{"formula": "tetragonal perovskite strontium hafnate (100)", "case": "d_slab = 11.4 Å", "xc": "DFT (PBEsol)", "calculated minimum direct band gap [eV]": 4.007, "measured": "SrHfO3 (Pnma): band gap 6.1 eV (film, spectroscopic ellipsometry)"}
{"formula": "AlGaN2", "sg": "Pca21", "case": "(100) surface, 5.5 Å film", "xc": "DFT (PBE)", "calculated minimum direct band gap [eV]": 2.359}
{"formula": "rocksalt lead selenide (110)", "sg": "Fm-3m", "case": "d_slab = 13.1 Å", "xc": "DFT (LDA)", "calculated minimum direct band gap [eV]": 0.874, "measured": "bulk PbSe (rocksalt, Fm-3m): smallest direct gap 0.29 eV (300 K)"}
{"formula": "LiF", "sg": "Fm-3m", "case": "(001) surface, 16.0 Å film", "xc": "HSE06@PBE", "calculated minimum direct band gap [eV]": 8.832, "measured": "bulk LiF (Fm-3m): band gap 14.2 eV"}
{"formula": "KO₃Cl", "case": "slab cut parallel to the (010) plane, ~8 Å thick", "xc": "HSE06@PBE", "calculated minimum direct band gap [eV]": 6.824}
{"formula": "Ge2BiSb3Te8", "sg": "Cm", "xc": "DFT (PBEsol)", "calculated minimum direct band gap [eV]": 0.274}
{"formula": "lithium metaborate (110)", "sg": "I-42d", "case": "d_slab = 4.5 Å", "xc": "HSE06@PBE", "calculated minimum direct band gap [eV]": 6.997, "measured": "bulk LiBO2 (P21/c): optical gap 7.56 eV (vacuum-UV transmission cutoff)"}
{"formula": "ordered In₀.₅Ga₀.₂₅Al₀.₂₅As (010)", "sg": "Cm", "case": "d_slab = 4.2 Å", "xc": "HSE06@PBE", "calculated minimum direct band gap [eV]": 2.405}
{"formula": "chalcopyrite CuGaSe2", "sg": "I-42d", "case": "(110) surface, 3.9 Å film", "xc": "DFT (LDA)", "calculated minimum direct band gap [eV]": 1.871, "measured": "bulk CuGaSe2 (chalcopyrite, I-42d): band gap 1.68 eV (300 K)"}
{"formula": "GeSb₂SeTe₃", "sg": "R3m", "case": "atomically thin sheet, 1L nanosheet", "xc": "hybrid DFT (HSE06)", "calculated minimum direct band gap [eV]": 0.723}
{"formula": "Cd3SSe2", "sg": "I-4m2", "case": "(100) surface, 4.3 Å film", "xc": "HSE06@PBE", "calculated minimum direct band gap [eV]": 2.734}
{"formula": "copper germanium selenide (010)", "sg": "Cc", "case": "d_slab = 17.9 Å", "xc": "r²SCAN+D3(BJ)-ATM", "calculated minimum direct band gap [eV]": 0.256, "measured": "bulk Cu2GeSe3 (Cc): band gap 0.81 eV (300 K, optical absorption edge)"}
{"formula": "rutile magnesium fluoride (100)", "sg": "P4₂/mnm", "case": "d_slab = 11.6 Å", "xc": "HSE06@PBE", "calculated minimum direct band gap [eV]": 8.887, "measured": "bulk MgF2 (P42/mnm): band gap 12.4 eV (reflectance)"}
{"formula": "lithium iodide (110)", "sg": "Fm-3m", "case": "d_slab = 17.0 Å", "xc": "HSE06@PBE", "calculated minimum direct band gap [eV]": 4.677, "measured": "bulk LiI (NaCl structure, Fm-3m): band gap 6.1 eV"}
{"formula": "NaGeI₃", "sg": "P2₁/m", "case": "atomically thin sheet, 1L nanosheet", "xc": "PBE0@PBE", "calculated minimum direct band gap [eV]": 4.430}
{"formula": "zinc-blende InSb", "sg": "F-43m", "case": "(110) surface, 11.5 Å film", "xc": "revPBE", "calculated minimum direct band gap [eV]": 0.806, "measured": "bulk InSb (sphalerite, F-43m): band gap 0.18 eV (at Γ)"}